Calculated properties

Crystal  Space group  Theory  Result  observed
caesium dihydrogen phosphate  P21/m  r2SCAN+rVV10  magnetic moment 0.0 Bohr magnetons per atom  -
Li8O(BO3)2  P-1  r2SCAN  V/N 8 Å³/atom  -
VSi2O6  P-1  r2SCAN+rVV10  ΔEf -2.9 eV/atom  -
Mn2RuRh3Ge2  P4/nmm  r2SCAN  V/N 14 Å³/atom  -
tantalum dioxide fluoride  P4/mmm  r2SCAN  V/N 15 Å³/atom  -
Rb2Au3Tl  Pmma  PBE  density ρ 8.56 g/cc; energy relative to the most stable decomposition products -24 meV per atom; cohesive energy Ec 2.40 eV/atom; density of states at the Fermi energy 0.11 per eV per atom  -
antiperovskite Mn3RhN  Pm-3m  r2SCAN  density ρ 7.73 g/cc; cohesive energy Ec 4.50 eV/atom; density of states at the Fermi energy 0.393 per eV per atom  -
Er3Ni2Al2Si2  Pm  r2SCAN  V/N 18 Å³/atom  -
NaVO2  I41/a  r2SCAN  ΔEf -2.4 eV/atom  -
rubidium cadmium trichloride  P4/mmm  r2SCAN+rVV10  ΔEf -1.8 eV/atom  RbCdCl3 (Pnma): formation enthalpy -856.3 kJ/mol (by solution calorimetry)
Cr3ReB4  Imm2  PBE  density ρ 9.08 g/cc; energy relative to the most stable decomposition products 45 meV per atom; cohesive energy Ec 6.09 eV/atom; density of states at the Fermi energy 0.60 per eV per atom  -
Li2Ca4Te5  Imm2  PBE  density ρ 4.10 g/cc; cohesive energy Ec 3.52 eV/atom  -
Zr2Ni2AlSb  R3m  r2SCAN  magnetic moment 0.0 Bohr magnetons per atom  -
BAsO3  R3  r2SCAN  density ρ 2.29 g/cc; cohesive energy Ec 5.35 eV/atom  -
CuAuO2  P21/c  r2SCAN  ΔEf -0.4 eV/atom  -
Zr5Pt3  P63/mcm  r2SCAN  density ρ 10.87 g/cc; energy relative to the most stable decomposition products 18 meV per atom; cohesive energy Ec 6.58 eV/atom; density of states at the Fermi energy 0.98 per eV per atom  -
CsKCoO3  P21/m  HSE06  maximum on-site magnetic moment 2.96 Bohr magnetons; magnetisation μ0M 0.00 T; min(E_non-FM) − EFM -248 meV per magnetic atom  -
β-YPS  -  PBE  theoretical Eg^dir 4.87 eV  -
CaPd2Si2  I4/mmm  r2SCAN  K0 114 GPa  -
LiYPdGe2  I-4m2  r2SCAN  V/N 18 Å³/atom  -
Rb3SiS3  C2/m  r2SCAN+rVV10  ΔEf -1.3 eV/atom  -
Co4Fe5Ge3O16  Cm  r2SCAN+U  ΔEf -1.6 eV/atom  -
PbBe2TiO5  R3m  r2SCAN  density ρ 6.18 g/cc; energy relative to the most stable decomposition products 120 meV per atom; cohesive energy Ec 5.87 eV/atom  -
Si2H5Cl3  P-1  r2SCAN+D4  density ρ 1.52 g/cc; energy relative to the most stable decomposition products -2 meV per atom  -